Task: estimate the PBEsol result for a (11-20)-oriented surface of NiPd (R-3m, No. 166) (d_slab = 5.3 Å).
Answer: near-Fermi-level density of states (DOS, window half-width ≈ 0.2 eV) 1.757 states/eV per atom, spin polarisation near the Fermi level -81.36 % and largest single-site spin moment (m_max) 0.930 Bohr magnetons

Q: What does LDA give for a nanosheet of α-lead monoxide (2-layer-thick film)?
A: The electron affinity χ is 2.54 eV.

Q: What does HSE06@PBE give for a neutral sulfur monovacancy (site 1 of 2) in rhombohedral molybdenum(IV) sulfide ((0001)-oriented, in-plane biaxial strain of +1.5%, supercell size 36 atoms) (remark: doubtful)?
A: The calculated maximum bandgap in the neighbourhood of the Fermi energy is 0.707 eV.

Task: estimate the PBE result for a (0001)-oriented surface of hexagonal tantalum disilicide (d_slab = 4.4 Å) (remark: doubtful: it includes the strain energy of another functional's geometry).
Answer: E_surf 2.16 J m-2

Q: What does rev-vdW-DF2 give for a nanosheet of carbon (C) (R-3m, No. 166) (3-layer-thick film) (remark: doubtful: the k-mesh, or the interpolation on it, may be too coarse)?
A: The cleaving energy is 0.40 J m-2.

Q: What does PBE+rVV10L give for B2CTe (P3m1, No. 156)?
A: The near-Fermi-level density of states (DOS, window half-width ≈ 0.2 eV) is 0.225 states/eV per atom and the mean magnitude of the group velocity on the Fermi surface is 6.139 10⁵ m/s.

Q: What does PBE give for a neutral fluorine monovacancy (site 1 of 3) in caesium tetrafluorobromate (CsBrF4) (Immm, No. 71) (pure-element reservoirs, 24-atom supercell) (remark: doubtful: it includes the strain energy of another functional's geometry)?
A: The ΔE_f is 2.39 eV.

Task: estimate the LDA result for the (0001) surface of hcp Ni (P63/mmc) (4.0 Å film).
Answer: E_vac − E_F 5.47 eV
Experimentally, Ni (phase not stated) has a work function of 5.15 eV (thermionic).

Q: What does HSE06@PBE give for a (1 0 0)-oriented surface of TlSe-type thallium indium disulfide (d_slab = 11.6 Å)?
A: The calculated E_gap is 1.67 eV.
When bulk TlInS2 (monoclinic layered, C2/c) is measured, the band gap is 2.23 eV (300 K, optical measurements).

Q: What does PBE give for a (0 1 0)-oriented surface of cotunnite-type barium hydride (d_slab = 4.1 Å)?
A: The electron affinity χ is 1.42 eV.

Q: What does PBEsol give for a (1 0 0)-oriented surface of NiCoFe (I4mm, No. 107) (d_slab = 3.7 Å)?
A: The near-Fermi-level density of states (DOS, window half-width ≈ 0.2 eV) is 1.201 states/eV per atom, the spin polarisation near the Fermi level is -73.86 % and the largest single-site spin moment (m_max) is 2.844 Bohr magnetons.

Task: estimate the PBE result for a (11-20)-oriented surface of PbSrCl4 (R-3m, No. 166) (d_slab = 7.5 Å).
Answer: calculated direct band gap 3.516 eV

Task: estimate the PET-MAD-S 1.6 (machine-learned potential) result for a (1 1 1)-oriented surface of body-centered cubic tungsten (d_slab = 14.6 Å).
Answer: E_surf 4.00 J m-2
When W (bcc, Im-3m) is measured, the mean surface energy is 2.8 J/m².

Q: What does PBEsol give for a (0 0 1)-oriented surface of B20 RuGe (P213, No. 198) (d_slab = 4.8 Å)?
A: The E_surf is 1.55 J m-2.

Q: What does optB88-vdW give for a sheet of 2H-NbS2 (P63/mmc) (1 layer)?
A: The E_vac − E_F is 6.37 eV.

Task: estimate the PET-MAD-S 1.6 (machine-learned potential) result for a neutral carbon monovacancy in dititanium carbide (Ti2C) (Fd-3m, No. 227) (supercell size: 24 atoms, chemical potential limit: C-rich).
Answer: ΔE_f 3.29 eV

Q: What does PBEsol give for a (11-20)-oriented surface of IrLi (P-6m2, No. 187) (d_slab = 6.6 Å)?
A: The E_surf is 2.15 J m-2.

Task: estimate the r2SCAN result for a (1 0 0)-oriented surface of ZnHg2TeS2 (Imm2, No. 44) (d_slab = 6.4 Å).
Answer: electron affinity χ 4.24 eV

Task: estimate the RPBE result for a neutral germanium monovacancy in GeSiN2O (Cm, No. 8) (pure-element reservoirs, 30-atom supercell) (remark: doubtful: it includes the strain energy of another functional's geometry).
Answer: ΔE_f 8.47 eV

Task: estimate the PBEsol result for a (11-20)-oriented surface of rhodium trifluoride (RhF3) (R-3c, No. 167) (d_slab = 12.2 Å).
Answer: average nearest-neighbour interatomic distance 1.950 Å, vertical distance between the film's topmost and bottommost nuclei 11.84 Å and minimum interatomic distance 1.872 Å

Task: estimate the r2SCAN result for Mg substituting for Sc in Sc2GaN3 (Cmc21) (1 in 12).
Answer: substitutional energy 3.43 eV

Q: What does revTPSS give for a nanosheet of Sn5MgO6 (Pm, No. 6) (2-layer-thick film) (remark: doubtful)?
A: The electron affinity χ is 2.99 eV.

Q: What does MACE-MPA-0 (machine-learned potential) give for a (1 0 0)-oriented surface of NbTiO4 (P-421m, No. 113) (d_slab = 4.8 Å)?
A: The E_surf is 0.77 J m-2.

Task: estimate the LDA result for niobium-site tantalum (next to 6 S) in NbSSe (P-6m2, No. 187) (on 1 of 8 sublattice sites) (remark: doubtful).
Answer: near-Fermi-level density of states (DOS, window half-width ≈ 0.4 eV) 0.674 states/eV per atom